Simulation summary

When hexagonal ordered MoSe₀.₂₅S₁.₇₅ (P6₃mc) is calculated with HSE06 hybrid DFT, the theoretical direct gap Eg^dir is 2.02 eV and the theoretical band gap in the presence of spin-orbit coupling is 1.54 eV.

When triclinic MgRu₃Os₃Al₂Si₇ (P-1) is calculated with HSE06 hybrid DFT, the theoretical direct gap Eg^dir is 0.85 eV and the theoretical band gap in the presence of spin-orbit coupling is 0.82 eV.

When Ag2GaAlO4 (Pc) is calculated with HSE06 hybrid DFT, the theoretical direct gap Eg^dir is 2.31 eV, the theoretical band gap in the presence of spin-orbit coupling is 2.11 eV, the density ρ is 5.87 g/cc and the energy above the lowest-energy combination of other phases is 46 meV/atom.

We ran HSE06 hybrid DFT on monoclinic Ba₂NdTaO₆ (C2/m) (remark: 4f levels left out) and found that its theoretical direct gap Eg^dir is 5.12 eV.

We ran HSE06 hybrid DFT on tetragonal silicon ditelluride (I-42d) and found that its theoretical direct gap Eg^dir is 2.15 eV and its theoretical band gap in the presence of spin-orbit coupling is 1.36 eV.

We ran HSE06 hybrid DFT on rhombohedral ThZnAsN (R-3m) and found that its theoretical direct gap Eg^dir is 1.45 eV and its theoretical band gap in the presence of spin-orbit coupling is 1.23 eV.

We ran r2SCAN+rVV10 on cubic KBiSe₂ (Fd-3m) and found that its theoretical direct gap Eg^dir is 1.73 eV. Experimentally, KBiSe2 (alloy, Fm-3m) has a band gap of 0.84 eV (diffuse reflectance).

We ran r2SCAN meta-GGA on Hf2TaO5N (P21/c) and found that its theoretical direct gap Eg^dir is 3.54 eV.

We ran r2SCAN+U on SrNiO3 (C2/m) and found that its theoretical direct gap Eg^dir is 0.19 eV.

When KBaZrSbO6 (P4/nmm) is calculated with HSE06 hybrid DFT, the theoretical direct gap Eg^dir is 5.05 eV.

When α-lanthanum metaborate is calculated with HSE06 hybrid DFT, the theoretical direct gap Eg^dir is 7.34 eV and the density ρ is 4.20 g/cc. Measurements on it find a density of 4.219 g/cm³ (single crystal, calculated from X-ray cell).

When tetragonal CALYO (I4mm) is calculated with r2SCAN meta-GGA, the theoretical direct gap Eg^dir is 4.67 eV.

When FrLiAl4Sb2Te4 (P1) is calculated with HSE06 hybrid DFT, the theoretical direct gap Eg^dir is 1.81 eV and the theoretical band gap in the presence of spin-orbit coupling is 1.66 eV.

We ran r2SCAN meta-GGA on monoclinic MgCdHf₂N₄ (P2/c) and found that its theoretical direct gap Eg^dir is 1.73 eV.

We ran HSE06 hybrid DFT on cubic Gd₂NH₃ (Pn-3m) and found that its theoretical direct gap Eg^dir is 0.63 eV, its theoretical band gap in the presence of spin-orbit coupling is 0.56 eV, its density ρ is 7.10 g/cc and its energy above the lowest-energy combination of other phases is 147 meV/atom.

When NiMnO3 (R3c) is calculated with HSE06 hybrid DFT, the theoretical direct gap Eg^dir is 2.23 eV, the density ρ is 5.79 g/cc and the energy above the lowest-energy combination of other phases is 79 meV/atom. Measurements on NiMnO3 (rhombohedral, R-3) find a band gap of 2.2 eV (nanostructure, UV-visible absorption).

When triclinic Na₈Li₂H(CH₃)(CN₂)₄ (P-1) is calculated with HSE06 hybrid DFT, the theoretical direct gap Eg^dir is 4.96 eV.

When monoclinic Pb₂Hf₃O₈ (C2/m) is calculated with HSE06 hybrid DFT, the theoretical direct gap Eg^dir is 4.72 eV.

We ran HSE06 hybrid DFT on Ruddlesden–Popper Sr₃Ti₂O₇ (I4/mmm) and found that its theoretical direct gap Eg^dir is 3.73 eV and its theoretical band gap in the presence of spin-orbit coupling is 3.44 eV. Experimentally, Sr3Ti2O7 (I4/mmm) has a band gap of 3.44 eV (powder, 295 K, diffuse reflectance).

We ran HSE06 hybrid DFT on tetragonal K₁₆Hg₅Te₈ (P4/mmm) and found that its theoretical direct gap Eg^dir is 1.50 eV.

We ran HSE06 hybrid DFT on Li5GeS2 (P-3m1) and found that its theoretical direct gap Eg^dir is 1.72 eV and its theoretical band gap in the presence of spin-orbit coupling is 1.39 eV.

We ran HSE06+D3 on tetragonal SrSiAs₂ (I-42d) and found that its theoretical direct gap Eg^dir is 1.33 eV, its theoretical band gap in the presence of spin-orbit coupling is 1.26 eV, its density ρ is 4.62 g/cc and its energy above the lowest-energy combination of other phases is 19 meV/atom.

When triclinic BaPb₃Co₅Mn₃F₂₄ (P1) is calculated with HSE06 hybrid DFT, the theoretical direct gap Eg^dir is 4.69 eV, the density ρ is 5.06 g/cc and the energy above the lowest-energy combination of other phases is 52 meV/atom.

When orthorhombic Mg₁₈Ti₆O₂₃ (Pmmm) is calculated with HSE06 hybrid DFT, the theoretical direct gap Eg^dir is 1.26 eV.

We ran HSE06 hybrid DFT on Pr2Si2O7 (P-1) (remark: 4f levels left out) and found that its theoretical direct gap Eg^dir is 6.43 eV.

When orthorhombic BeAlGeN₃ (Cmc2₁) is calculated with HSE06 hybrid DFT, the theoretical direct gap Eg^dir is 4.72 eV and the theoretical band gap in the presence of spin-orbit coupling is 4.71 eV.

We ran HSE06 hybrid DFT on tetragonal NaSr₄SnSe₄ (I-4) and found that its theoretical direct gap Eg^dir is 1.72 eV and its theoretical band gap in the presence of spin-orbit coupling is 1.70 eV.

We ran HSE06 hybrid DFT on orthorhombic rubidium tetraselenotungstate (Pnma) and found that its theoretical direct gap Eg^dir is 2.14 eV, its theoretical band gap in the presence of spin-orbit coupling is 2.10 eV, its density ρ is 4.47 g/cc and its energy above the lowest-energy combination of other phases is -39 meV/atom.

When T′-Nd2CuO4 (I4/mmm) is calculated with HSE06 hybrid DFT (remark: 4f levels left out), the theoretical direct gap Eg^dir is 2.81 eV.

We ran r2SCAN+U on triclinic Li₂NiCoO₄ (P-1) and found that its theoretical direct gap Eg^dir is 1.07 eV.

We ran HSE06 hybrid DFT on monoclinic Ba₃Ca₂Si₂N₆ (C2/c) and found that its theoretical direct gap Eg^dir is 2.77 eV.

When orthorhombic Cu₂SiTe₂Se (Cmc2₁) is calculated with HSE06 hybrid DFT, the theoretical direct gap Eg^dir is 1.20 eV and the theoretical band gap in the presence of spin-orbit coupling is 0.95 eV.